DFT results

formula, space group, system, functional, heat of formation [eV/atom], observed
Ti₂MgTe₄, "C2/m, No. 12", -, r2SCAN, -0.9, -
IrNaGe₂As, "I4mm, No. 107", -, r2SCAN, -0.3, -
orthorhombic VCaO₃, "Pnma, No. 62", -, r2SCAN, -3.0, -
AlTi₂N, "Cmcm, No. 63", no spin, r2SCAN, -1.2, -
BaW4O12, Im-3m, -, r2SCAN, -2.4, -
ZnNiBa₂, "R3m, No. 160", -, r²SCAN+rVV10, -0.1, -
GaZnCuSe₃, "C222₁, No. 20", -, r²SCAN+rVV10, -0.6, -
Be₄Pt₅Na, "P4/mmm, No. 123", -, r2SCAN, -0.7, -
Bi₃Tb₄, "I4̄3d, No. 220", -, r²SCAN+rVV10, -1.0, -
Zn₄CaSe₅, "P3m1, No. 156", -, HSE06, -1.0, -
TiGeO₃, "R3̄, No. 148", -, r2SCAN, -2.4, -
γ-FeLiO₂, -, -, r2SCAN, -1.9, "FeLiO2 (alloy, Fm-3m): formation enthalpy = -750.7 kJ/mol (solution calorimetry)"
Hg₄Na₆Cs, "P6̄m2, No. 187", -, r2SCAN, -0.2, -
MoTa₂, "I4/mmm, No. 139", -, r²SCAN+rVV10, -0.2, -
Nb₂C, "Pbcn, No. 60", -, r2SCAN, -0.6, "Nb2C (Mo2C type, hexagonal, P63/mmc): formation enthalpy = -190 kJ/mol (298 K)"
CuPt₂Ca₂, "Immm, No. 71", -, r2SCAN, -0.8, -
WTiSe, "P4/nmm, No. 129", -, r2SCAN, -0.7, -
Th₂C, "Fd3̄m, No. 227", -, r2SCAN, -0.3, -
CoThY₂, "Pnma, No. 62", -, r2SCAN, -0.1, -
Sc2ZrN3, P-3m1, -, r2SCAN, -2.1, -
ScCu6Si2, P-3m1, -, r2SCAN, -0.2, -
YbAu2, I4/mmm, -, r2SCAN, -0.8, -
Sc2Si, Cmcm, -, r2SCAN, -0.6, -
Ta3Cu, P4/mmm, -, r2SCAN, 0.1, -
ScGeTe₄, "P1̄, No. 2", -, r²SCAN+D4, -0.5, -
Tl2PdSe2, Pbam, -, r2SCAN, -0.4, -
MgBi₃O₇, "Pnma, No. 62", -, r2SCAN, -1.3, -
Sc2GaV2O8, C2/m, -, r2SCAN, -3.0, -
Hf₃C₂N, "Immm, No. 71", -, r2SCAN, -1.4, -
GaSi2O6, P-1, -, r²SCAN+rVV10, -2.5, -
Ga₃Rh₂Sr, "Cmcm, No. 63", -, r2SCAN, -0.7, -
CuRh₄, "R3̄m, No. 166", -, r2SCAN, 0.0, -